DFT results

Task: estimate the vdW-DF2 result for KErO2 in R-3m.
Answer: net magnetic moment μ 0.75 μ_B/atom

Q: What does PET-OMat-S (machine-learned potential) give for CoMo6Ta2 in C2/m, No. 12?
A: The ΔH_f is 0.02 eV atom⁻¹.

Task: estimate the r2SCAN+D3(BJ) result for Al2Cu3GaSe6 in C2, No. 5.
Answer: ΔH_f -0.55 eV atom⁻¹

Task: estimate the PET-OMat-S (machine-learned potential) result for AgAu2Ba4CuO8 in I4/mmm, No. 139 (under 7.5 GPa pressure).
Answer: volume 16.8 Å³/atom

Q: What does SCAN+rVV10 give for Co7FeSnTa3 in R3m, No. 160 (under 3 GPa pressure)?
A: The net magnetic moment μ is 0.82 μ_B/atom.

Q: What does DFT-r2SCAN give for Bi2P2ScTi3 in P3m1, No. 156 (P3m1 configuration, 24% heteroatomic pairs)?
A: The lattice constant a is 3.711 Å, the c-axis lattice parameter is 13.19 Å, the density is 7.059 g/cm3 and the mean distance to the closest neighbouring atom is 2.592 Å.

Task: estimate the DFT-PBEsol result for Sn3Ge3SeS3Te2 in P1.
Answer: lattice constant a 4.065 Å, cell parameter along the b axis 8.207 Å, c-axis lattice parameter 9.142 Å, density 5.726 g/cm3 and mean distance to the closest neighbouring atom 2.673 Å

Task: estimate the r2SCAN+D3(BJ) result for OsO4 in I-42m (at 4 GPa).
Answer: volume 13.2 Å³/atom
As measured, OsO4 (C2) at ambient pressure has a volume of 16.43 Å³/atom (diffraction).

Task: estimate the DFT-HSE06 result for HfO6PtSr2 in Fm-3m, No. 225 (under 5 GPa pressure).
Answer: lattice constant a 7.962 Å, density 8.486 g/cm3, mean distance to the closest neighbouring atom 2.141 Å, shortest center-to-vertex distance in the O coordination polyhedron 1.967 Å, distance from oxygen to the furthest atom in its first coordination sphere 2.014 Å and volumetric strain -2.445 %

Task: estimate the SevenNet-0 (machine-learned potential) result for Co2Mg3Y4 in P2/m, No. 10 (ε_[100] = +1.5%, uniaxial).
Answer: volume 24.1 Å³/atom

Q: What does r2SCAN+D3(BJ) give for C4H5IN2O in P-1, No. 2 (under 4 GPa pressure)?
A: The volume is 9.8 Å³/atom.
As measured, C4H5IN2O (P-1) at ambient pressure has a volume of 12.42 Å³/atom (296 K, diffraction).

Task: estimate the DFT (LDA) result for Ba3SrMg4 in P4/mmm.
Answer: volume 36.2 Å³/atom

Task: estimate the rev-vdW-DF2 result for As2NaSn2 in R-3m, No. 166 (ε_[1-100] = +0.75%, uniaxial).
Answer: calculated electronic band gap 0.00 eV
Experiment gives unstrained As2NaSn2 (R-3m) a band gap of 0 eV (metallic, no gap).

Q: What does DFT-r2SCAN give for LiMoOP in Pmma, No. 51?
A: The density of states within about 0.2 eV of the Fermi energy is 0.586 states/eV per atom.

Q: What does DFT-r2SCAN give for In4IrSc5 in P4/mmm, No. 123 (biaxially strained by +0.5% in the (001) plane)?
A: The density of states within about 0.2 eV of the Fermi energy is 0.741 states/eV per atom, the ΔE vs. the undeformed cell is -0.047 meV/atom and the average in-plane stress (tensile positive) is 0.289 GPa.

Q: What does DFT (LDA) give for Ni3Co2 in C2/c?
A: The net magnetic moment μ is 1.10 μ_B/atom.